CuHg3Mg5 (I4mm) by r2SCAN meta-GGA => formation energy per atom -0.2 eV atom⁻¹
GaPtTa (F-43m) by HSE06 hybrid DFT => formation energy per atom -0.7 eV atom⁻¹
ordered Zr0.75Ti0.25N (R-3m) by r2SCAN meta-GGA => formation energy per atom -1.9 eV atom⁻¹
AlCY (Cmcm) by r2SCAN meta-GGA => formation energy per atom -0.3 eV atom⁻¹
potassium fluoride (Pm-3m) by r2SCAN meta-GGA => formation energy per atom -2.9 eV atom⁻¹ [lab value: KF (Fm-3m): formation enthalpy -567 kJ/mol, or -2.94 eV/atom (298.15 K, National Bureau of Standards evaluated thermochemical data)]
Li2Bi2SiTe5 (P1) by r2SCAN+D4 => formation energy per atom -0.4 eV atom⁻¹
Heusler InMnNi2 by DFT (PBE) => formation energy per atom -0.1 eV atom⁻¹ [lab value: formation enthalpy -98 kJ/mol (give or take 0.021, by direct reaction calorimetry)]
BiLa3N (Pm-3m) by r2SCAN meta-GGA => formation energy per atom -1.1 eV atom⁻¹
Rb2SnO3 (Cmcm) by r2SCAN meta-GGA => formation energy per atom -1.8 eV atom⁻¹
LiNiSiTc (F-43m) by r2SCAN meta-GGA => formation energy per atom -0.3 eV atom⁻¹
Ca2(HF)2(AsF6)(HF2)2F (P4322) by r2SCAN meta-GGA => formation energy per atom -2.7 eV atom⁻¹
BaCuScTe3 (Cmcm) by HSE06+D3 => formation energy per atom -1.4 eV atom⁻¹
gillardite (Cl2Cu3H6NiO6) by r2SCAN meta-GGA => formation energy per atom -1.0 eV atom⁻¹
AlCu (Pm-3m) by r2SCAN meta-GGA => formation energy per atom -0.2 eV atom⁻¹ [lab value: AlCu (η2, C2/m): formation enthalpy -39.9 kJ/mol]
MgO2Ti (R3m) by r2SCAN meta-GGA => formation energy per atom -2.8 eV atom⁻¹
Cs2I6SbTl (I4/m) by r2SCAN+rVV10 => formation energy per atom -1.0 eV atom⁻¹
Ba3Pb5S8 (R3m) by r2SCAN+rVV10 => formation energy per atom -1.3 eV atom⁻¹
Li2ScZrN3 (R3m) by r2SCAN meta-GGA => formation energy per atom -1.5 eV atom⁻¹
vanadium antimonide (Cmcm) by r2SCAN meta-GGA => formation energy per atom -0.3 eV atom⁻¹
OsSbTi14 (Pm-3m) by r2SCAN meta-GGA => formation energy per atom -0.2 eV atom⁻¹
GaSSi (P-3m1) by r2SCAN+rVV10 => formation energy per atom -0.5 eV atom⁻¹
GeMgRh2 (Fm-3m) by r2SCAN meta-GGA => formation energy per atom -0.6 eV atom⁻¹
cubic cesium germanium tribromide (Pm-3m) by r2SCAN meta-GGA => formation energy per atom -1.2 eV atom⁻¹
epsilon-gallium(II) selenide by rev-vdW-DF2 => formation energy per atom -0.6 eV atom⁻¹ [lab value: formation enthalpy -159 kJ/mol (298 K)]
BiCl3 (R-3c) by r2SCAN+D4 => formation energy per atom -1.2 eV atom⁻¹ [lab value: BiCl3 (phase not stated): formation enthalpy -379 kJ/mol, or -0.982 eV/atom (298 K)]
tin tetraborate (P21212) by r2SCAN+rVV10 => formation energy per atom -2.4 eV atom⁻¹
beta-silver cadmium iodide (I-4) by r2SCAN meta-GGA => formation energy per atom -0.5 eV atom⁻¹
RbOCN (Pnma) by r2SCAN meta-GGA => formation energy per atom -1.1 eV atom⁻¹
Ca2Cl6Sn (P-31m) by r2SCAN+rVV10 => formation energy per atom -2.2 eV atom⁻¹
Ca3Au3BiAs2 (P-62m) by r2SCAN meta-GGA => formation energy per atom -0.9 eV atom⁻¹
BiCa2Te4Tl (Cmmm) by r2SCAN+rVV10 => formation energy per atom -1.1 eV atom⁻¹
Al2CCo2Y (P4/mmm) by r2SCAN meta-GGA => formation energy per atom -0.3 eV atom⁻¹